Calculations on TaNb<sub>3</sub>As<sub>2</sub>P<sub>2</sub> (space group Cm, no. 8) (+2% biaxial strain in the (001) plane) with r2SCAN yield a longest Ta bond length in the first coordination shell of 2.625 Å and an ε<sub>zz</sub> (z normal to the (001) plane) of -1.641 %.

With PBE+D3(BJ), we obtain for AlB<sub>5</sub>N<sub>3</sub>P<sub>3</sub> (space group C2, no. 5) a directional harmonic mean hole mass ⟨1/m<sub>h</sub>*⟩⁻¹ of 0.543 m_e.

Measurements on TiO2 (P42/mnm) find a volume of 10.39 Å³/atom (300 K, diffraction). Calculations on rutile titanium(IV) oxide with PBE yield a volume of 10.7 Å^3/atom.

With SCAN, we obtain for Hf<sub>4</sub>CN<sub>3</sub> (space group C2/m, no. 12) (C2/m order with 46% unlike pairs) (remark: doubtful: it includes the strain energy of another functional's geometry) a heat of formation of -1.81 eV/atom.

With r2SCAN, we obtain for Cr<sub>2</sub>HF (space group P-4m2, no. 115) (at 6 GPa) (remark: not the ground state) a magnetic moment of 1.38 μ_B/atom.

With PBE, we obtain for Al<sub>2</sub>SeS (space group Pmn2<sub>1</sub>, no. 31) (+0.8% uniaxial strain along [100]) a strain energy of 0.377 meV per atom and an axial stress under uniaxial loading (tensile positive) of 0.623 GPa.

Calculations on GeSi<sub>2</sub> (space group P-3m1, no. 164) (+1.2% uniaxial strain along [1-100]) with rSCAN yield a volume of 21.1 Å^3/atom.

Calculations on GeSb<sub>2</sub>Se<sub>4</sub> (space group I-4m2, no. 119) with LDA yield a volume of 25.0 Å^3/atom.